Calculated properties

Ti3Mn3InSb [Amm2, #38] (+2.4% biaxial strain in the (001) plane, other dimensions held) was studied in AM05 (remark: doubtful), where its density of states within about 0.2 eV of the Fermi level equals 0.907 states/eV per atom, its spin polarisation near the Fermi level equals -10.59 % and its largest spin moment on one atom equals 2.571 μB.

Within GGA-PBEsol, Ga5AlP3As3 [Cm, #8] (+2% uniaxial strain along [100]) is found to have a volume of 21.6 Å³/atom.

Within MACE-MPA-0 (machine-learned potential), WSiC2 [P6_3mc, #186] (-1% biaxial strain in the (0001) plane) is found to have a volume of 11.3 Å³/atom.

Within PET-OMAD-S (machine-learned potential), Ga [I-43d] (+1% biaxial strain in the (111) plane, other dimensions held) is found to have an energy relative to the unstrained cell of -0.349 meV/atom and a mean in-plane stress, positive in tension of 0.995 GPa.

Within r²SCAN, Ti5NbC3N3 [Cm, #8] (-1.6% uniaxial strain along [100]) is found to have a lattice constant a of 9.966 Å, a lattice constant b of 3.061 Å, a lattice constant c of 8.641 Å, a density of 5.696 g/cm³, a mean distance to the nearest neighbour of 2.111 Å and a shortest distance from C to its first shell of neighbours of 2.064 Å.

Y2PbSnO6 [R-3, #148] was studied in MACE-MPA-0 (machine-learned potential), where its lowest optical phonon at the zone centre (negative if imaginary) equals 64.50 cm⁻¹.

Within PET-OMAD-S (machine-learned potential), ordered Cd0.25Zn0.75S0.5Te0.5 [Cmm2, #35] (+0.5% uniaxial strain along [001]) is found to have an energy relative to the unstrained cell of 0.079 meV/atom and a uniaxial stress, positive in tension of 0.205 GPa.

Within r²SCAN, Pb2SSe [R-3m] (remark: doubtful: it includes the strain energy of another functional's geometry) is found to have an energy relative to the R3m structure of -258.7 meV/atom.

Within GGA-PBE, Mg5ZnSe6 [Cmmm] (remark: doubtful: it includes the strain energy of another functional's geometry) is found to have an energy of formation of -1.09 eV/atom.

Within GGA-PBEsol, Hf8Mo4CN3 [P-3m1, #164] is found to have an energy of formation of -0.65 eV/atom.

TiAl [P-6m2, #187] (+2% biaxial strain in the (0001) plane, other dimensions held) was studied in PET-OMat-S (machine-learned potential) (remark: without LO-TO splitting), where its top optical phonon equals 339 cm-1.

Within SevenNet-0 (machine-learned potential), ordered InGa0.5Al0.5O3 [P-6m2, #187] is found to have a lowest optical phonon at the zone centre (negative if imaginary) of 82.71 cm⁻¹.

Within GGA-PBEsol, LiLaRu2O6 [P4/mmm, #123] is found to have a density of 6.327 g/cm³, a mean distance to the nearest neighbour of 2.074 Å, a lattice constant a of 3.915 Å, a lattice constant c of 7.604 Å and a mean distance from the Li site to its 12 nearest neighbours of 2.830 Å.

Within r²SCAN, KCuO [F-43m, #216] is found to have a volume of 16.1 Å³/atom. Measurements on KCuO (I-4m2) find a volume of 19.82 Å³/atom (diffraction).

Within r2SCAN+D4, Sb2O3 [Fd-3m, #227] is found to have a hole mass (harmonic mean over directions) of 2.162 m_e.

WMoSSe3 [P3m1] was studied in r2SCAN+rVV10, where its calculated smallest direct gap equals 1.116 eV.